Q: What does GFN1-xTB (tight binding) give for titanium monoselenide (TiSe) in P-6m2, #187?
A: The V/N is 18.3 Å^3/atom.
When TiSe (P63/mmc) is measured, the volume is 17.06 Å³/atom (diffraction).

Task: estimate the PBEsol result for Cu₄SnGeS₆ in P1, #1 (superlattice, 1/1 stacking).
Answer: V/N 18.7 Å^3/atom

Task: estimate the MS-B86bl result for Nb₃Sb in Pm-3n, #223.
Answer: V/N 18.2 Å^3/atom
In experiments on it, the volume is 18.19 Å³/atom (diffraction).

Q: What does PBEsol give for TiNbCo₄ in F-43m, #216 (superlattice, 1/1 stacking)?
A: The V/N is 12.0 Å^3/atom.

Task: estimate the PBEsol result for FeCoPt₆ in Fm-3m, #225 (superlattice, 1/1 stacking).
Answer: V/N 14.2 Å^3/atom

Q: What does r2SCAN give for SrCaNi₂Sn₂Ge₄ in Amm2, #38 (superlattice, 1/1 stacking)?
A: The V/N is 20.5 Å^3/atom.

Q: What does r2SCAN give for CrFeCoRu in I-4m2, #119 (superlattice, 3/3 stacking) (remark: doubtful)?
A: The V/N is 12.6 Å^3/atom.

Task: estimate the rigid-ion Morse (force field) result for post-perovskite calcium stannate.
Answer: V/N 12.2 Å^3/atom
When CaSnO3 (Pm-3m) is measured, the volume is 10.97 Å³/atom (diffraction).

Q: What does PBEsol give for Zr₃Pt₂Ni in P2₁/m, #11?
A: The V/N is 17.9 Å^3/atom.

Task: estimate the PBEsol result for C49 zirconium disilicide.
Answer: V/N 16.3 Å^3/atom
As measured, it has a volume of 16.71 Å³/atom (diffraction).

Task: estimate the BEEF-vdW result for Ta₃Au in P4/mmm, #123.
Answer: V/N 18.2 Å^3/atom
In experiments on Ta3Au (Pm-3n), the volume is 17.78 Å³/atom (diffraction).

Q: What does SevenNet-0 (machine-learned potential) give for Cd2TeSSe4 in C2/m (2 + 2 superlattice)?
A: The V/N is 26.0 Å^3/atom.